BaScAgSe₃ (P2₁/m, monoclinic), -0.8% biaxial strain in the (001) plane by r2SCAN → volume 25.9 A^3/atom
ordered Cd₀.₂Zn₀.₈Se₀.₆Te₀.₄ (Cm, monoclinic) by AM05 → volume 25.7 A^3/atom
Bi₈Te₃ (R3̄m, rhombohedral), -0.5% biaxial strain in the (0001) plane by GFN1-xTB (tight binding) → volume 32.3 A^3/atom
alpha-CF4 (C2/c) by PBEsol+D3(BJ) → volume 12.0 A^3/atom; vs measured: volume 13.32 Å³/atom (diffraction)
Al₇P₄Sb₃ (R3, rhombohedral), -1% biaxial strain in the (11-20) plane by HSE06 → volume 23.5 A^3/atom
C₁₈H₄Cl₄N₄S₄ (P1̄, triclinic), at 1 GPa by PET-MAD-S 1.6+D3(BJ) (machine-learned potential) → volume 12.7 A^3/atom; vs measured: C18H4Cl4N4S4 (P-1) at ambient pressure: volume 13.47 Å³/atom (93 K, diffraction)
Pt₅Cu₂Ni (R3̄m, rhombohedral) by PBEsol → volume 13.7 A^3/atom
La₈Cu₂Ag (C2/m, monoclinic), -2.4% biaxial strain in the (010) plane by PBEsol → volume 28.0 A^3/atom